DFT results

formula, symmetry, case, experimental value, method, remark, result
hydrogen bromide phase III, -, -2.4% biaxial strain in the (001) plane, unstrained HBr (Cmc21): volume 23.36 Å³/atom (diffraction), r2SCAN+D3(BJ), doubtful, volume 21.3 Å³ per atom
zirconium monogermanide, F4̄3m, -, -, hybrid DFT (HSE06), doubtful: it includes the strain energy of another functional's geometry, energy of formation 0.21 eV per atom
sodium tetrathioarsenate, I4̄2m, -, -, PET-OMAD-S (machine-learned potential), doubtful: it relaxed to a cell whose proportions differ from the given one's by over 8%, energy of formation -0.69 eV per atom
SrAu₂Ga₂, P4/nmm, at 2 GPa, -, PET-OMat-S (machine-learned potential), -, volume 21.5 Å³ per atom
FeNi₇B₄, Cmm2, -, -, OFR2, doubtful: it includes the strain energy of another functional's geometry, energy of formation -0.29 eV per atom
As₂Sb₂Se₃Te₃, Pm, -, -, DFT (r2SCAN), -, mean distance from the As site to its 6 nearest neighbours 2.953 Å
AgIn₂F₇, R3̄m, -0.75% uniaxial strain along [0001], -, PET-OMAD-S (machine-learned potential), -, "energy relative to the unstrained cell 0.265 meV/atom; uniaxial stress, positive in tension -0.859 GPa"
niningerite (magnesium monosulfide), -, -, "electronic permittivity 5.11 (rock-salt), refractive index 2.271 (B1, at 589 nm)", DFT (r2SCAN), -, mean electronic relative permittivity 4.899; long-wavelength refractive index (mean over directions) 2.213; birefringence (extraordinary less ordinary index) 0.000
CdInSbS, R3m, -, -, DFT (r2SCAN), -, calculated band gap 0.00 eV
Rh₂NiCuAl₄, Amm2, -, -, DFT (PBEsol), -, bulk modulus 180 GPa
Y₂Ni₄AlGe₃, P4̄m2, "+3% uniaxial strain along [100], other dimensions held", -, DFT (r2SCAN), -, "density of states within about 0.2 eV of the Fermi level 0.587 states/eV per atom; energy relative to the unstrained cell 9.091 meV/atom; uniaxial stress, positive in tension 5.975 GPa"
Pb2CdO3, I4/mmm, -, -, TASK, -, mean electron mass 0.56 electron masses
VCrMnGe, F4̄3m, "-3.6% uniaxial strain along [110], other dimensions held", -, DFT (PBEsol), doubtful, mean distance to the nearest neighbour 2.431 Å; shortest distance from Cr to its first shell of neighbours 2.434 Å; longest distance from Cr to its first shell of neighbours 2.495 Å
Zn2SSe, Cm, "+1% uniaxial strain along [100], other dimensions held", -, DFT-LDA, -, mean electron mass 0.13 electron masses
boron monoselenide, Fm3̄m, -, -, DFT-LDA, -, density of states within about 0.2 eV of the Fermi level 0.264 states/eV per atom; mean Fermi velocity 14.51 10⁵ m/s; energy relative to the R3m structure 987.6 meV/atom
Rb₂CoF₆, Fm3̄m, -1.2% uniaxial strain along [001], -, hybrid DFT (HSE06), -, calculated band gap 2.53 eV
Ti₂Cr₂C₃, C2/m, -, -, DFT (r2SCAN), -, lattice constant a 10.12 Å; lattice constant b 2.979 Å; lattice constant c 5.095 Å; density 5.351 g/cm³; mean distance to the nearest neighbour 1.994 Å; β of the conventional cell 107.8 °
COS, R3m, at 3 GPa, "COS (R3m): highest zone-centre phonon 2004 cm⁻¹ (film, 65 K, infrared transmission at normal incidence)", rVV10, without LO-TO splitting, top optical phonon 1958 cm⁻¹
Mg₂HfBiO₆, R3, +1.2% biaxial strain in the (0001) plane, -, DFT (r2SCAN), -, lattice constant a 5.428 Å; lattice constant c 14.22 Å; density 7.306 g/cm³; mean distance to the nearest neighbour 2.070 Å; shortest distance from Bi to its first shell of neighbours 2.217 Å; longest distance from Bi to its first shell of neighbours 2.319 Å
Na₂CuCl₃, I4/mmm, -, -, DFT (PBEsol), -, bulk modulus 33 GPa
Lu2RuIr, Fm-3m, on the lattice of Sc2RuIr, -, r2SCAN+rVV10, -, density of states within about 0.2 eV of the Fermi level 0.348 states/eV per atom; mean Fermi velocity 9.248 10⁵ m/s
Ag₂GeS₃, Cmc2₁, -, volume 22.06 Å³/atom (diffraction), DFT (r2SCAN), -, volume 22.3 Å³ per atom
RbAgSiF₆, P312, -, -, SevenNet-0+D3(BJ) (machine-learned potential), without LO-TO splitting, top optical phonon 662 cm⁻¹
copper cadmium tin selenide, Amm2, -, -, vdW-DF-C09, -, density of states within about 0.4 eV of the Fermi level 0.318 states/eV per atom
alpha-WSnO₄, -, -, -, DFT (r2SCAN), -, mean electron mass 2.63 electron masses
Ti₅Al₃, I4/mcm, -, -, EAM (force field), without LO-TO splitting, top optical phonon 385 cm⁻¹
CdZn2O3, I-4m2, -, -, MACE-MPA-0 (machine-learned potential), -, volume 13.8 Å³ per atom
Au2Ag6P, Immm, -, -, BEEF-vdW, -, energy of formation 0.07 eV per atom
AgGaTe2, I-42d, +1% uniaxial strain along [110], unstrained AgGaTe2 (I-42d): volume 29.51 Å³/atom (diffraction), DFT (PBEsol), -, volume 29.9 Å³ per atom
Ta₂Se₃, P2₁/m, +1% uniaxial strain along [100], -, DFT (r2SCAN), -, volume 20.5 Å³ per atom
HfTiO4, Pmmn, -, "HfTiO4 (orthorhombic alpha-PbO2 type, disordered, Pbcn): formation enthalpy -2034 kJ/mol, or -3.513 eV/atom (powder, 298 K, oxide-melt solution calorimetry with tabulated oxide enthalpies)", DFT (PBEsol), -, energy of formation -3.31 eV per atom
Cd₅MgS₅Se, Cm, -, -, GLLB-SC, -, calculated band gap 2.54 eV